DFT results

formula & space group & case & functional & remark & result & experiment \\
\hline
Mg$_8$Cd$_{16}$Zn$_7$PdO$_{32}$ & C2/m & - & r2SCANh & - & formation energy from the elements -1.66 eV atom⁻¹ & - \\
Mg$_3$Hf$_4$Co$_4$Cu$_3$Sb$_7$ (12$\bar{3}$2) & R3 & non-spin-polarized & r2SCAN & may be polar & surface energy per unit area 1.54 J m⁻² & - \\
YAgZrF$_8$ (110) & C2/c & - & r2SCAN & - & surface energy per unit area 0.48 J m⁻² & - \\
Mg$_3$Cu$_2$ & P4$_2$/mnm & - & r2SCAN & - & theoretical E$_g$ 0.00 eV & - \\
GdNbO$_4$ & C2/c & - & HSE06 & - & theoretical E$_g$ 5.25 eV & optical gap = 4.93 eV (from a fit that allows for excitons, at an unstated temperature, by diffuse reflectance, on a powder) \\
SrRh$_3$O$_6$ & P2$_1$/m & - & PBEsol & - & shear modulus 44 GPa; elastic modulus (E) 115 GPa & - \\
BiIn$_3$Te$_4$ (100) & I4/mmm & - & r2SCAN+rVV10 & - & E$_{vac}$ − E$_F$ 4.44 eV & - \\
Li$_2$AcInSe$_4$ & I$\bar{4}$2m & - & DD-RSH-CAM with spin-orbit coupling & - & theoretical minimum direct energy gap less the fundamental gap with the dielectric-dependent range-separated hybrid DD-RSH-CAM 0.42 eV & - \\
Zr2Mn2FeAl & Cmcm & (010) surface & r2SCAN & - & E$_{vac}$ − E$_F$ 3.85 eV & - \\
TlBa7V16O40(SeO3)8 & Pm & - & r2SCAN & - & mean atomic volume 14.2 A^3/atom & - \\
Hf$_2$AlN MAX phase & - & - & r2SCAN+rVV10 & - & theoretical E$_g$ 0.00 eV & - \\
RuCu & Fd$\bar{3}$m & - & r2SCAN & - & mean atomic volume 12.8 A^3/atom & - \\